Calculated properties

Within PET-OMat-S (machine-learned potential), NiAgCu2 [Pmm2] is found to have a GH of 42.02 GPa, a Young's modulus (Voigt–Reuss–Hill average) of 114.3 GPa, a Poisson's ratio (Hill) of 0.360, a polycrystalline longitudinal sound velocity of 4.535 km/s, an aggregate shear-wave velocity VS of 2.123 km/s and a Debye temperature from elastic wave velocities of 302.0 K.

ordered Hf1.5Zr0.5N [Imma] was studied in SevenNet-l3i5 (machine-learned potential), where its GH equals 57.86 GPa, its Young's modulus (Voigt–Reuss–Hill average) equals 156.5 GPa, its highest Gamma-point phonon wavenumber of the calculated cell equals 524.8 cm-1 and its energy relative to the Amm2 ordering equals 0.865 meV per atom.

Nb3Se4 [P6_3/m] was studied in PET-MAD-S 1.6 (machine-learned potential), where its GH equals 48.33 GPa, its Young's modulus (Voigt–Reuss–Hill average) equals 118.0 GPa, its elastic modulus C11 equals 112.0 GPa, its elastic modulus C12 equals 34.75 GPa, its elastic modulus C13 equals 46.45 GPa and its elastic modulus C33 equals 168.7 GPa.

In4SbAs3 [P-43m] was studied in PW91 (remark: doubtful), where its GH equals 17.32 GPa, its Young's modulus (Voigt–Reuss–Hill average) equals 46.23 GPa, its elastic modulus C11 equals 63.59 GPa, its elastic modulus C12 equals 38.23 GPa, its elastic modulus C44 equals 21.34 GPa and its Poisson's ratio (Hill) equals 0.335.

Within PET-OMAD-S (machine-learned potential), ordered HfS1.75Se0.25 [R3m] is found to have a GH of 28.76 GPa, a Young's modulus (Voigt–Reuss–Hill average) of 71.00 GPa, an elastic modulus C11 of 85.52 GPa, an elastic modulus C12 of 25.20 GPa, an elastic modulus C13 of 21.47 GPa and an elastic modulus C33 of 93.70 GPa.

Within GFN1-xTB (tight binding), fcc copper is found to have a GH of 17.68 GPa, a Young's modulus (Voigt–Reuss–Hill average) of 49.04 GPa, an elastic modulus C11 of 86.32 GPa, an elastic modulus C12 of 65.28 GPa, an elastic modulus C44 of 25.03 GPa and a Poisson's ratio (Hill) of 0.387. When it is measured, the shear modulus is 47 GPa (298 K), the Young's modulus is 125 GPa (fcc, 298 K), the C11 is 168 GPa (fcc, single crystal, 298 K), the C12 is 124.9 GPa (single crystal, extrapolated to 0 K), the C44 is 75.39 GPa (single crystal, 300 K) and the Poisson's ratio is 0.35 (fcc, 293 K).

Within MACE-MPA-0 (machine-learned potential), ZrN [P63/mmc] is found to have a GH of 137.0 GPa, a Young's modulus (Voigt–Reuss–Hill average) of 342.1 GPa, an elastic modulus C11 of 428.7 GPa, an elastic modulus C12 of 112.2 GPa, an elastic modulus C13 of 121.4 GPa and an elastic modulus C33 of 474.0 GPa. Experiment gives ZrN (cubic rocksalt, Fm-3m) a shear modulus of 157 GPa. Experiment gives ZrN (fcc, Fm-3m) a Young's modulus of 510 GPa.

Within vdW-DF-cx, BiCdLi [F-43m] (remark: doubtful: the differences between the cells may be largely numerical noise or rounding) is found to have a GH of 12.66 GPa, a Young's modulus (Voigt–Reuss–Hill average) of 34.01 GPa, an elastic modulus C11 of 47.97 GPa, an elastic modulus C12 of 30.29 GPa and an elastic modulus C44 of 16.10 GPa.

Within PET-OMat-S+D3(BJ) (machine-learned potential), ordered In0.6Ga0.2Al0.2Sb [Cm] is found to have a GH of 21.27 GPa and a Young's modulus (Voigt–Reuss–Hill average) of 55.10 GPa.

Within MACE-MPA-0 (machine-learned potential), Cu2AlGaO4 [P312] is found to have a GH of 62.78 GPa, a Young's modulus (Voigt–Reuss–Hill average) of 165.1 GPa, a highest Gamma-point phonon wavenumber of the calculated cell of 707.4 cm-1 and an energy relative to the P-3m1 ordering of 0.641 meV per atom.

B11 AgZr was studied in MEAM (force field), where its GH equals 28.94 GPa, its Young's modulus (Voigt–Reuss–Hill average) equals 79.39 GPa, its elastic modulus C11 equals 112.3 GPa, its elastic modulus C12 equals 103.3 GPa, its elastic modulus C13 equals 87.69 GPa and its elastic modulus C33 equals 147.7 GPa.

Within PBEsol, germanium selenide [Fm-3m] (lattice fixed to that of SnSe) is found to have a GH of 30.03 GPa, a Young's modulus (Voigt–Reuss–Hill average) of 64.99 GPa, an elastic modulus C11 of 72.47 GPa, an elastic modulus C12 of 2.65 GPa and an elastic modulus C44 of 27.16 GPa.

Within PBE+D3, InBNP [P-6m2] (remark: doubtful) is found to have a GH of 24.93 GPa, a Young's modulus (Voigt–Reuss–Hill average) of 66.26 GPa, an elastic modulus C11 of 289.4 GPa, an elastic modulus C12 of 178.1 GPa, an elastic modulus C13 of 1.12 GPa and an elastic modulus C33 of 24.17 GPa.

SrSc2TiO6 [R3] was studied in rigid-ion Morse (force field), where its GH equals 72.51 GPa, its Young's modulus (Voigt–Reuss–Hill average) equals 188.7 GPa, its elastic modulus C11 equals 270.2 GPa, its elastic modulus C12 equals 121.2 GPa, its elastic modulus C13 equals 98.94 GPa and its elastic modulus C33 equals 248.3 GPa.

Within SevenNet-l3i5 (machine-learned potential), Cu3CSe [Pmmm] is found to have a GH of 27.07 GPa and a Young's modulus (Voigt–Reuss–Hill average) of 73.85 GPa.

Within PBE, 4H-germanium is found to have a GH of 42.85 GPa, a Young's modulus (Voigt–Reuss–Hill average) of 103.6 GPa, an elastic modulus C11 of 118.9 GPa, an elastic modulus C12 of 28.22 GPa, an elastic modulus C13 of 26.84 GPa and an elastic modulus C33 of 133.2 GPa. Measurements on Ge (Fd-3m) find a shear modulus of 55.3 GPa and a Young's modulus of 128 GPa.